DFT results

NaClO3 (sodium chlorate) (P2_13) was studied in rev-vdW-DF2, where its V/N equals 14.2 A^3/atom. In experiments on NaClO3 (P213), the volume is 14.18 Å³/atom (diffraction).

spessartine garnet Mn3Al2Si3O12 was studied in PBE0, where its V/N equals 9.8 A^3/atom. In the lab, it shows a volume of 9.79 Å³/atom (261 K, diffraction).

Within r2SCAN+D4, Mg10Si3O14(OH)4 (Pnn2) is found to have a V/N of 8.8 A^3/atom. Experiment gives it a volume of 8.94 Å³/atom (diffraction).

CrF2 (P21/c) was studied in r2SCAN+U, where its V/N equals 13.1 A^3/atom. In experiments on it, the volume is 12.96 Å³/atom (diffraction).

USi3 (Pm-3m) was studied in PET-OMATPES (a learned potential that was trained on r2SCAN), at its own relaxed structure and not DFT's, where its V/N equals 16.1 A^3/atom. Experimentally, it has a volume of 16.44 Å³/atom (diffraction).

Within optB86b-vdW, gamma-CsPbI3 (Pnma) is found to have a V/N of 46.5 A^3/atom. In experiments on it, the volume is 44.51 Å³/atom (295 K, diffraction).

Within r²SCAN, hexagonal palladium silicide is found to have a V/N of 14.1 A^3/atom. In the lab, it shows a volume of 13.94 Å³/atom (diffraction).

ScCu2 (I4/mmm) was studied in PET-OMATPES (a learned potential that was trained on r2SCAN), at its own relaxed structure and not DFT's, where its V/N equals 14.9 A^3/atom.

Within r2SCAN+rVV10, C14 zirconium dialuminide is found to have a V/N of 17.5 A^3/atom.

Within revTPSS, γ-Ni31Si12 is found to have a V/N of 10.5 A^3/atom. As measured, it has a volume of 11.01 Å³/atom (diffraction).

Within BLYP, ErAu2 (I4/mmm) is found to have a V/N of 22.1 A^3/atom. In experiments on it, the volume is 19.94 Å³/atom (diffraction).

SmScO3 (samarium scandate) (Pnma) was studied in revTPSS, where its V/N equals 12.7 A^3/atom. Experimentally, it has a volume of 12.70 Å³/atom (diffraction).

chromium germanium carbide MAX phase was studied in vdW-DF2, where its V/N equals 12.2 A^3/atom.

NaYbS2 (R-3m) was studied in r2SCAN+D4, where its V/N equals 21.7 A^3/atom. Measurements on NaYbS2 (R-3m) find a volume of 22.07 Å³/atom (diffraction).

Ni2Mo3O8 (P6_3mc) was studied in LAK, where its V/N equals 11.2 A^3/atom.

Within B3LYP, Ru3Sn7 (Im-3m) is found to have a V/N of 21.6 A^3/atom. In experiments on it, the volume is 20.46 Å³/atom (293 K, diffraction).